First-principles data

orthorhombic ordered Rb₀.₅K₀.₅AlF₄ (Cmmm, No. 65) | PBEsol | unit cell dimension a 7.213 Å | lattice constant b 7.214 Å | cell length c 6.247 Å | density 3.377 g cm⁻³ | average nearest-neighbor distance 1.986 Å
rhombohedral CoCu (R3̄m, No. 166), at 12 GPa | EAM (force field) | V/N 10.7 Å3/atom
TaRu2Ag (Fm-3m), at 5 GPa | PBEsol | V/N 14.8 Å3/atom
Sb (Pm-3m), at 0.5 GPa | WC | V/N 28.5 Å3/atom [lab value: Sb (Pm-3m) at ambient pressure: volume = 31.55 Å³/atom (diffraction)]
CaF2-type PtGa₂ | r2SCAN | frequency of the lowest Γ-point optical mode (negative values denote imaginary frequencies) 163.4 cm-1
trigonal Ga₅AlN₆ (P3m1, No. 156) | HSE06@PBE | calculated electronic band gap 3.03 eV
wurtzite GaP (P63mc), +0.5% uniaxial strain along [1-100] | PET-OMAD-S (machine-learned potential) | energy relative to the unstrained structure 0.194 meV atom⁻¹ | axial stress under uniaxial loading (tensile positive) 0.604 GPa
rhombohedral Fe₂BiAsO₆ (R3, No. 146), no spin | SCAN | average DOS within approximately ±0.2 eV of the Fermi level 0.586 states/eV per atom
HfNbN2 (P4/mmm) | PET-MAD-S 1.6 (machine-learned potential) | K0 241 GPa
Cs₂S, nanosheet | LDA | valence band maximum below the vacuum level 2.31 eV
orthorhombic Fe₂NiB₃ (Cmcm, No. 63) | MACE-MPA-0 (machine-learned potential) | V/N 7.8 Å3/atom
cubic Be₂C (Fm3̄m, No. 225), +3% uniaxial strain along [110] | HSE06@PBE | calculated electronic band gap 1.67 eV
CrSi2 (P6422), -1.2% uniaxial strain along [0001] | r2SCAN | reciprocal of the direction-averaged inverse hole effective mass 1.133 mₑ | energy relative to the unstrained structure 2.179 meV atom⁻¹ | axial stress under uniaxial loading (tensile positive) -5.101 GPa [lab value: unstrained CrSi2 (C40, P6222): hole mass = 3.2 m_e (density-of-states)]
orthorhombic ordered Hf₀.₅Zr₀.₂₅Ti₀.₂₅O₂ (Cmm2, No. 35), -1% uniaxial strain along [100] | PBE | calculated electronic band gap 2.49 eV
rock-salt PbTe | LAK | calculated electronic band gap 1.37 eV [lab value: band gap = 0.29 eV (cubic, 300 K)]
tetragonal Ga₂AsBi (P4̄m2, No. 115), -1.5% biaxial strain in the (110) plane | AM05 (remark: without LO-TO splitting) | top zone-centre optical mode 231 cm-1
tetragonal FePtNi₃ (I4mm, No. 107), -2% biaxial strain in the (001) plane | PBE | average DOS within approximately ±0.2 eV of the Fermi level 1.245 states/eV per atom | spin polarization near the Fermi level -64.97 % | largest single-site spin moment (m_max) 2.723 μ_B | energy relative to the unstrained structure 8.299 meV atom⁻¹ | average in-plane stress (tensile positive) -5.909 GPa
triclinic Al₂SnO₅ (P1̄, No. 2) | PBE | calculated smallest direct gap 2.352 eV
monoclinic Au₃In₂Sb (C2/m, No. 12) | PET-OMAD-S (machine-learned potential) | V/N 21.2 Å3/atom
tetragonal ordered RbSn₀.₅Ge₀.₅I₃ (P4/mmm, No. 123) | PET-OMAD-S+D3(BJ) (machine-learned potential) | frequency of the lowest Γ-point optical mode (negative values denote imaginary frequencies) -56.12 cm-1
fluorite-type PtSn2 (Fm-3m) | PBEsol | Voigt-Reuss-Hill Poisson ratio ν_VRH 0.383 | longitudinal wave velocity of the polycrystalline aggregate 3.647 km/s | aggregate shear-wave velocity VS 1.590 km/s | Debye temperature from elastic constants 189.5 K
cubic perovskite BaZrO₃, at 3 GPa | rigid-ion Morse (force field) (remark: without LO-TO splitting) | top zone-centre optical mode 847 cm-1 [lab value: BaZrO3 (cubic perovskite, Pm-3m) at ambient pressure: highest zone-centre phonon = 516 cm⁻¹ (single crystal, infrared reflectivity with Kramers-Kronig analysis)]
hexagonal TaTi₄N₅ (P6̄m2, No. 187) | PET-OMat-S (machine-learned potential) | E_f -1.44 eV per atom
ScAlO3 (R3c), +3% biaxial strain in the (0001) plane | GLLB-SC | reciprocal of the direction-averaged inverse hole effective mass 1.072 mₑ
GeO2 (I41/amd) | LDA (VWN) | calculated electronic band gap 1.92 eV [lab value: GeO2 (rutile, P42/mnm): band gap = 4.68 eV (10 K, optical absorption)]
body-centered cubic Mo, +1.5% biaxial strain in the (001) plane | PET-OMat-S (machine-learned potential) | energy relative to the unstrained structure 10.29 meV atom⁻¹ | average in-plane stress (tensile positive) 6.803 GPa
trigonal RuPt₂Ni₂Si₄ (P3m1, No. 156) | MACE-MPA-0 (machine-learned potential) | frequency of the lowest Γ-point optical mode (negative values denote imaginary frequencies) 26.61 cm-1
WMoTe4, sheet, +1.6% biaxial strain in its plane | r2SCAN (remark: doubtful: the k-points may have missed a band edge, or a crossing of bands) | valence band maximum below the vacuum level 5.04 eV
hexagonal Co₃Ge₂ (P6̄m2, No. 187), -0.75% uniaxial strain along [0001] | PBEsol | unit cell dimension a 3.889 Å | cell length c 4.767 Å | density 8.564 g cm⁻³ | average nearest-neighbor distance 2.300 Å | distance from cobalt to the closest atom in its first coordination shell 2.246 Å | maximum distance from Co to its first-shell neighbors 2.559 Å
ZrSSe, nanosheet | PBE (remark: without LO-TO splitting) | top zone-centre optical mode 310 cm-1
monoclinic ordered Sn₀.₅Ge₀.₅ (Cm, No. 8), +1% biaxial strain in the (001) plane | PET-OMat-S (machine-learned potential) | energy relative to the unstrained structure 0.903 meV atom⁻¹ | average in-plane stress (tensile positive) 0.589 GPa
hexagonal CsVBr₃ (P6₃/mmc, No. 194), +4.5% biaxial strain in the (10-10) plane | PBE (remark: not the ground state) | magnetization M 0.60 μB/atom